compound  space group  case  functional  remark  result  experiment
NpS  Fm-3m  +0.8% biaxial strain in the (001) plane  r2SCAN meta-GGA  -  volume per atom 22.4 Å³/atom  -
NiAu2  Cmmm  -  PET-OMat-S (machine-learned potential)  -  ΔEf 0.07 eV per atom  -
NaFeO6I  P312  5 GPa  HSE06 hybrid DFT  -  optical reflectivity at a wavelength of 589 nm 12.98 %; real part of the complex refractive index at 589 nm 2.127; extinction coefficient κ (λ = 589 nm) 0.000; real part of the complex refractive index at 193 nm 2.198; extinction coefficient κ (λ = 193 nm) 0.852  -
Ir2CoPtSi2  P3m1  -  PET-OMat-S (machine-learned potential)  -  lowest ω_opt(Γ) (< 0 if imaginary) 58.30 cm⁻¹  -
CoCu2Al4  C2/m  -  DFT (PBEsol)  -  volume per atom 13.2 Å³/atom  -
Na2SnCl4I2  I4/mmm  -  DFT (PBEsol)  doubtful  directionally averaged hole effective mass (harmonic mean) 1.235 mₑ  -
SnPb4S2Te3  I4mm  -  HSE06 hybrid DFT  -  calculated direct gap Eg,dir 0.331 eV  -
MgHgTe2  Pmn21  +0.75% strain applied along the [010] axis  HSE06 hybrid DFT  -  me* 0.11 mₑ  -
C4H5N3O2  P1  at 3 GPa  HSE06+D3(BJ)  without LO-TO splitting  ω_max(Γ) 3286 cm⁻¹  -
BaAg2Si  R3m  -  MACE-MPA-0 (machine-learned potential)  -  bulk modulus B0 41 GPa  -
W2MoSe4Te2  P3m1  (0001) biaxial strain, ε = -0.75%  TASK  -  directionally averaged hole effective mass (harmonic mean) 0.737 mₑ  -
δ-WN  P-6m2  +1.5% uniaxial strain along [0001]  r2SCAN meta-GGA  -  volume per atom 10.2 Å³/atom  unstrained WN (P-6m2): volume = 10.23 Å³/atom (diffraction)